Simulation summary

* Dy1 Pd2 Si2 (I4/mmm): r²SCAN volume 17 Å³/atom
* Hf2Zr8MnSb5 (I422): r²SCAN shear modulus 57 GPa, Young's modulus 148 GPa
* Co1 Ir7 O48 Sr24 (P-1): r²SCAN shear modulus 47 GPa, Young's modulus 123 GPa
* Ir3 Ni1 (I4/mmm), isolated Cu impurity: r²SCAN heat of solution of Cu 0.17 eV, heat of solution of Cu at saturation 0.17 eV, change of volume by one atom of Cu -2.4 Å³, excess of the heat at saturation over that from the element 0.00 eV
* Al1 Mo3 Nb3 Sn1 (R3): r²SCAN energy of formation -0.2 eV/atom
* Ce1 Mg1 Pd1 (P-62m): r²SCAN+rVV10 (remark: the magnetic order is undecided) net moment 0.4 μB/atom
* Ca4 F6 O1 (P42/nmc): r²SCAN net moment 0.0 μB/atom
* wolframite InTaO4 (P2/c): r²SCAN+rVV10 density-of-states mass of the electrons 2.02 mₑ, density-of-states mass of the holes 4.19 mₑ, electrons' least distance to the next band, among the states near their edge 0.12 eV, electron mass in the lightest direction 0.72 mₑ, electron mass in the heaviest direction 2.64 mₑ, distance from the electrons' edge to the other spin's 0.00 eV
* Hg2BeTe3 (Cc): HSE06 computed least direct gap 1.17 eV, computed band gap with spin-orbit coupling 0.89 eV
* FeTi2O5 (Cmcm): r²SCAN+U free energy of adsorbed OH 0.11 eV, overpotential of oxygen evolution 0.78 V, free energy of the step from OH to O 1.38 eV
* ordered Zr0.5Ti0.5Si (Pmn21), (120) surface plane, slab: large: RPBE adsorption energy of O by RPBE -1.29 eV
* ordered HfGa1.5Al0.5 (Cmmm): r²SCAN energy of formation -0.5 eV/atom
* Ag3AsO4 (P-43n): r²SCAN volume 14 Å³/atom; vs experiment: volume = 14.31 Å³/atom (diffraction)
* Au1 Y2 Zn16 (R3m): r²SCAN net moment 0.0 μB/atom
* Ga4 O7 Sr1 (C2/c), hydrogen interstitial: r²SCAN volume that one added H atom takes up 9.0 Å³, change of the cell's net moment with one H atom added 0.00 μB
* Ge1 Hf2 P1 (P63/mmc): r²SCAN net moment 0.0 μB/atom
* Sc5 Sn3 (P63/mcm): r²SCAN elongation of the equilibrium shape 1, flatness of the equilibrium shape 1.206, share of the equilibrium shape on its main form of face 33 %, mean surface energy of the equilibrium shape 1.28 J/m², formation energy of a 5 nm particle -0.518 eV per atom, sphericity of the equilibrium shape 0.95
* Pt1 Sb15 Si16 Te48 (P1): r²SCAN+rVV10 bulk modulus 25 GPa
* La3 Pb1 Te2 (Immm): r²SCAN shear modulus 29 GPa, Young's modulus 74 GPa
* Ru3 Tm4 Zn1 (Im-3m): r²SCAN energy of formation -0.5 eV/atom
* Ba4 Hf5 O15 Sr1 (R-3m): HSE06 computed band gap 5.2 eV
* Sc2In4O9 (P-3c1): DD-RSH-CAM with spin-orbit coupling computed band gap 5.0 eV
* F36 Pt1 Y11 (P1): r²SCAN volume 12 Å³/atom
* Li2BaAs (P4/nmm): r²SCAN+rVV10 net moment 0.0 μB/atom